Calculated properties

We ran r2SCAN meta-GGA on Ta2Nb2GeSi (P4mm) and found that its atomic volume is 17 Å3/atom.
We ran vdW-DF-cx on ScAlN2 (R-3m) (under 2.5 GPa) and found that its atomic volume is 10 Å3/atom.
We ran r2SCAN meta-GGA on SrCo3O4 (P4/mmm) (remark: doubtful) and found that its atomic volume is 13 Å3/atom.
We ran PET-MAD-S 1.6 (machine-learned potential) on HgZn7S8 (P3m1) and found that its atomic volume is 20 Å3/atom.
When BaLaO2Cl (P4mm) is calculated with DFT-LDA, the atomic volume is 24 Å3/atom.
When Cd4SbAsCl2 (I-4) is calculated with HSE06 hybrid DFT, the atomic volume is 32 Å3/atom.
We ran PET-OMat-S (machine-learned potential) on Sc2Cd2C (R-3m) and found that its atomic volume is 20 Å3/atom.
We ran PET-OMAD-S (machine-learned potential) on LiCu2Ge (Fm-3m) and found that its atomic volume is 12 Å3/atom. Measurements on it find a volume of 12.78 Å³/atom (diffraction).
We ran vdW-DF3-opt2 on Ti5ZnAl4 (P4/mmm) and found that its atomic volume is 16 Å3/atom.
When Mo3WSe12 (R-3) is calculated with GAM, the atomic volume is 23 Å3/atom.
We ran AM05 on Pt2NiCuAl2 (R3m) and found that its atomic volume is 16 Å3/atom.
We ran r2SCAN+rVV10 on Ti4S5Se3 (Pm) and found that its atomic volume is 20 Å3/atom.
When LaAg2Al2 (I4/mmm) (at 3 GPa) is calculated with GGA-PBEsol, the atomic volume is 20 Å3/atom.
We ran r2SCAN meta-GGA on AuGaSe2 (I-42d) and found that its atomic volume is 25 Å3/atom.
We ran HSE06 hybrid DFT on AuAg3In2 (Pm) and found that its atomic volume is 19 Å3/atom.
When Ba4ZnAl (P4/mmm) is calculated with DFT-LDA, the atomic volume is 39 Å3/atom.
When K2Li2SeTe (P4mm) (-1.2% axial strain in the [110] direction) is calculated with mBEEF, the atomic volume is 27 Å3/atom.
When MgGeP2O8 (C2/m) is calculated with SCAN+rVV10, the atomic volume is 10 Å3/atom.
When B4P2AsSb (Amm2) (under 5 GPa) is calculated with GGA-PBEsol, the atomic volume is 13 Å3/atom.
We ran DFT-LDA on C15 CsBi2 and found that its atomic volume is 37 Å3/atom.
When ScNiAs (F-43m) is calculated with r2SCAN meta-GGA, the atomic volume is 16 Å3/atom.
We ran r2SCAN meta-GGA on In2AlAs2Sb (I-4m2) (under 6 GPa) and found that its atomic volume is 26 Å3/atom.
We ran PET-OMat-S (machine-learned potential) on TiGeSi (P4/mmm) and found that its atomic volume is 15 Å3/atom.
We ran r2SCAN+rVV10 on NbSiAs (P4/nmm) (-3% biaxial strain in the (110) plane) and found that its atomic volume is 15 Å3/atom. Measurements on unstrained NbSiAs (P4/nmm) find a volume of 16.04 Å³/atom (diffraction).